DFT results

According to r²SCAN, the calcium indium oxide CaIn2O4 in P4_122, tetragonal has a ΔHf of -2.21 eV per atom.
At the r²SCAN level, BaZr6Pb intermetallic in Cmcm, orthorhombic shows a magnetization M of 0.00 Bohr magnetons per atom.
At the r2SCAN+rVV10 level, the (001) surface of La2Sn intermetallic in I4/mmm, tetragonal shows a specific surface energy of 1.08 J m⁻².
At the HSE06 level, K3BP2 in P4/mbm shows a calculated minimum direct energy gap of 1.76 eV.
According to r²SCAN, HfTa2B2C2 in P-6m2 has a D_calc of 13.14 g/cm^3, an E_hull (compound itself excluded from the hull) of 30 meV/atom, an E_coh of 7.95 eV per atom and a DOS at EF of 0.18 per eV per atom.
According to r2SCAN+rVV10, the (101) surface of PaOI3 in Pnma has a valence band maximum below the vacuum level of 6.30 eV.
At the r²SCAN level, Sr2ZrGeO6 in R-3, rhombohedral shows a D_calc of 5.82 g/cm^3, an E_hull (compound itself excluded from the hull) of 3 meV/atom and an E_coh of 6.07 eV per atom.
According to r²SCAN, the (111) surface of Cu16Cd8GeSi8Te7S24 in Cm has a specific surface energy of 0.42 J m⁻².
In the lab, ZnSe0.5Te0.5 (alloy, F-43m) shows a band gap of 2.12 eV. According to HSE06, Zn2TeSe in R3m has a calculated minimum direct energy gap of 1.51 eV and a calculated E_gap with SO coupling of 1.22 eV.
According to r²SCAN, LiZn2AlSe4 in I-42m has a calculated minimum direct energy gap of 2.60 eV.
At the r2SCAN+U level, the (131) surface of PdTi11O24 in C222 (on: cation) shows an E_ads(H2O) on a metal or metalloid ion of -1.38 eV, an E_ads(NH3) on a metal or metalloid ion of -2.09 eV and an adsorption energy difference (H2O minus NH3) at a metal or metalloid cation site of 0.70 eV.
At the r2SCAN+rVV10 level, GeSbTe3 in R3m, rhombohedral shows a magnetization M of 0.00 Bohr magnetons per atom.
At the r²SCAN level, ZnAlBO4 in Pnma, orthorhombic shows a ΔHf of -2.58 eV per atom.
At the r²SCAN level, the barium zinc gallium oxide BaZnGaO in P4/nmm, tetragonal shows an atomic volume of 19.5 Å³/atom.
At the r²SCAN level, Re5CN2 in P6_3/mmc, hexagonal shows an atomic volume of 11.0 Å³/atom.
According to r2SCAN+rVV10, Na9TlCl10 in Cmmm has a magnetization M of 0.00 Bohr magnetons per atom.
According to r²SCAN, CaPtSiO5 in P-1, triclinic has a D_calc of 6.17 g/cm^3 and an E_coh of 5.57 eV per atom.
At the r²SCAN level, Fe4Sb5Te3(010) surface in P1, triclinic shows a specific surface energy of 0.69 J m⁻².
At the an estimate of Ce³⁺'s light (PBEsol ΔSCF and a learned potential's force constants) level, SrCaO2 in P4/mmm shows an estimated ΔE_Stokes(Ce³⁺) of 0.50 eV and an estimated spectral width of each of the two luminescence bands of trivalent cerium at 300 K of 284 meV.
According to r²SCAN, the vanadium boride V5B6 in I4_1/amd, tetragonal has an atomic volume of 8.6 Å³/atom.
According to r²SCAN, the cerium thorium oxide CeTh7O16 in C2/m, monoclinic has a shear modulus G of 91 GPa and an elastic modulus (E) of 237 GPa.
At the r2SCAN+rVV10 level, ScGeTe in P4/nmm shows a shear modulus G of 45 GPa and an elastic modulus (E) of 111 GPa.
At the r²SCAN level, the aluminum ruthenium oxide Al3RuO6 in C2, monoclinic (temperature: 300) shows a c-axis κ_lat at 300 K from first-principles Boltzmann transport (r²SCAN) of 16.84 W m⁻¹ K⁻¹.
According to r2SCAN+rVV10, MgSO4 in C2/m has a shear modulus G of 52 GPa and an elastic modulus (E) of 134 GPa.